DFT results

Calculations on B2AsN (space group P-4m2, No. 115) with MACE-MPA-0+D3(BJ) (machine-learned potential) yield an average volume per atom of 9.5 Å³ per atom. With r²SCAN, we obtain for InSc2Y3N6 (space group C2/m, No. 12) (+2.4% [010] uniaxial strain) an average volume per atom of 13.5 Å³ per atom. Calculations on PtRh2V (space group P4/mmm, No. 123) with GGA-PBEsol yield an average volume per atom of 13.6 Å³ per atom. Calculations on Ti3Ir2Ga3 (space group P-62m) with r2SCAN+rVV10 yield an average volume per atom of 15.6 Å³ per atom. Calculations on BaCa3SbTe2Cl (space group Immm) with PET-MAD-S 1.6 (machine-learned potential) yield an average volume per atom of 34.6 Å³ per atom. With r²SCAN, we obtain for SrLaPd2 (space group P4/mmm) an average volume per atom of 25.4 Å³ per atom. With r2SCAN+D3(BJ), we obtain for Cs2Te (space group Fm-3m, No. 225) an average volume per atom of 58.7 Å³ per atom. Calculations on IrV (space group I41/amd, No. 141) with r2SCAN+rVV10 yield an average volume per atom of 13.7 Å³ per atom. Experimentally, IrV (P4/mmm) has a volume of 14.00 Å³/atom (diffraction). Calculations on GaInNa2H4 (space group Amm2, No. 38) with PBEsol+D3 yield an average volume per atom of 15.5 Å³ per atom. With HSEsol, we obtain for Co2LaMgP2 (space group P-3m1, No. 164) an average volume per atom of 15.0 Å³ per atom. With HSE06+D3, we obtain for SiCl4 (space group I-42m, No. 121) an average volume per atom of 31.6 Å³ per atom. Calculations on AlP (space group P42/mnm, No. 136) (ε_biax = +3% in the (100) plane) with SG4 yield an average volume per atom of 21.5 Å³ per atom. With AM05, we obtain for WRh3 (space group Pm-3m) an average volume per atom of 13.9 Å³ per atom. Experiment gives WRh3 (P63/mmc) a volume of 14.00 Å³/atom (diffraction). Calculations on Al3Ga3InSb7 (space group R3m, No. 160) with PET-OMAD-S (machine-learned potential) yield an average volume per atom of 29.6 Å³ per atom. Calculations on Mo2Hf2C3 (space group I4/mmm, No. 139) with r2SCAN+SOC yield an average volume per atom of 12.6 Å³ per atom. With OFR2, we obtain for δ-Al3Ni2 an average volume per atom of 13.4 Å³ per atom. Calculations on TlY2CsSe4 (space group P-6m2, No. 187) (-0.5% [0001] uniaxial strain) with r²SCAN yield an average volume per atom of 30.7 Å³ per atom. With HSE06, we obtain for Al4Ni (space group R-3m, No. 166) an average volume per atom of 14.7 Å³ per atom. Calculations on InYN2 (space group I41/amd, No. 141) with GGA-PBEsol yield an average volume per atom of 13.5 Å³ per atom. Calculations on Ti4N5 (space group I4/m) with GGA-PBEsol yield an average volume per atom of 10.0 Å³ per atom. Calculations on LaPbO2Br (space group I4mm) (+2% biaxial strain in the (001) plane) with MACE-MPA-0 (machine-learned potential) yield an average volume per atom of 23.2 Å³ per atom. With PET-MAD-S 1.6 (machine-learned potential), we obtain for GeSe2 (space group P3121, No. 152) an average volume per atom of 27.3 Å³ per atom. Calculations on Al3GaInP5 (space group Imm2, No. 44) with GGA-PBEsol yield an average volume per atom of 21.3 Å³ per atom. With LDA, we obtain for Ta4N3 (space group I4/mmm, No. 139) an average volume per atom of 11.4 Å³ per atom. With GGA-PBEsol, we obtain for 10H-ZnS (ε_biax = -0.8% in the (0001) plane) an average volume per atom of 19.0 Å³ per atom. As measured, unstrained ZnS (10-layer polytype, P63mc) has a volume of 19.76 Å³/atom (diffraction). With GGA-PBEsol, we obtain for CdCaNaP (space group F-43m, No. 216) an average volume per atom of 22.4 Å³ per atom. With SCAN, we obtain for TaHfCN (space group Pmma, No. 51) an average volume per atom of 11.3 Å³ per atom. With r²SCAN, we obtain for α-Ga2O3 (space group R-3c) (-2.4% biaxial strain in the (10-10) plane) an average volume per atom of 9.4 Å³ per atom. Experiment gives unstrained Ga2O3 (C2/m) a volume of 10.44 Å³/atom (273 K, diffraction). Calculations on Cr3Si-type RhNb3 (ε_biax = +1.5% in the (001) plane) with PET-MAD-S 1.6 (machine-learned potential) yield an average volume per atom of 17.3 Å³ per atom. Experiment gives unstrained RhNb3 (Pm-3n) a volume of 16.73 Å³/atom (diffraction). Calculations on CdCa2IBr5 (space group Cm, No. 8) (-1.2% [010] uniaxial strain) with PET-OMAD-S+D3(BJ) (machine-learned potential) yield an average volume per atom of 29.6 Å³ per atom. Calculations on ThOsH6 (space group R-3m) with PBEsol0 yield an average volume per atom of 8.3 Å³ per atom. Calculations on PbAuSb (space group F-43m, No. 216) with HSE06 yield an average volume per atom of 27.3 Å³ per atom.